First-principles data

| Formula | Symmetry | System | measured | Theory | Remark | Enthalpy of formation [eV atom⁻¹] |
|---|---|---|---|---|---|---|
| HfPtO₄ | No. 65 | starting from the P2/m structure | - | r2SCAN+D3(BJ) | - | -2.25 |
| TiNi₃ | No. 59 | - | TiNi3 (P63/mmc): formation enthalpy = -140.16 kJ/mol (298 K) | HSE06 | doubtful: it includes the strain energy of another functional's geometry | -0.37 |
| Fe₂PtMnNi₄ | No. 123 | - | - | PBEsol | - | -0.05 |
| Ni₂Cu₂In₅Bi | No. 156 | - | - | SevenNet-l3i5 (machine-learned potential) | - | -0.04 |
| Sn₈Si₇C | No. 160 | - | - | r2SCAN | - | 0.32 |
| Tl₂RbAsF₆ | No. 225 | - | - | r2SCAN | - | -2.17 |
| PbCd2ZnSe4 | P1 | - | - | r2SCAN | - | -0.67 |
| MgSc2GeO6 | R3 | - | - | PBEsol | - | -2.91 |
| SrLuF₅ | No. 15 | - | - | r2SCAN | - | -4.37 |
| SnWS₂Se₂ | No. 164 | - | - | RPA@r2SCAN | doubtful: it includes the strain energy of another functional's geometry | -0.42 |
| ordered ZrS₀.₅Te₁.₅ | No. 6 | - | - | vdW-DF | doubtful: it includes the strain energy of another functional's geometry | -1.12 |
| Ti₃Ru₂Al | No. 123 | - | - | r2SCAN+rVV10 | - | -0.66 |
| Fe3CoPt4Ni4 | Pmm2 | - | - | PET-OMat-S (machine-learned potential) | - | -0.17 |
| M'-YTaO4 | P2/c | - | formation enthalpy = -2067 kJ/mol, or -3.571 eV/atom (M' monoclinic, powder, 298 K, oxide melt solution calorimetry with literature oxide enthalpies) | optPBE-vdW | doubtful: it includes the strain energy of another functional's geometry | -3.53 |
| InSbS₃ | No. 156 | - | - | HSE06+D3(BJ) | doubtful: it includes the strain energy of another functional's geometry | -0.56 |
| ordered W₀.₇₅Mo₀.₂₅O₃ | No. 47 | - | - | vdW-DF | - | -2.30 |
| Hf₂Zr₂NbS₁₀ | No. 156 | - | - | r2SCAN+D3(BJ) | - | -1.73 |
| Au₂HgSiS₂Se₂ | No. 42 | - | - | LDA | - | -0.19 |
| ScPtAuAl | No. 216 | - | - | MACE-MPA-0 (machine-learned potential) | - | -0.90 |
| Ge2H12B2N2 | P21/c | - | - | rSCAN | doubtful: it includes the strain energy of another functional's geometry | -0.16 |
| RhCo6Pt | P-6m2 | - | - | AM05 | doubtful: it includes the strain energy of another functional's geometry | -0.01 |
| In5GaP4Sb2 | Pmm2 | - | - | LDA | doubtful: it includes the strain energy of another functional's geometry | -0.14 |
| Pt₃Nb₂S₈ | No. 164 | - | - | r2SCAN+D3(BJ) | - | -0.73 |
| Ga₄NP₂As | No. 8 | - | - | SOGGA | - | -0.28 |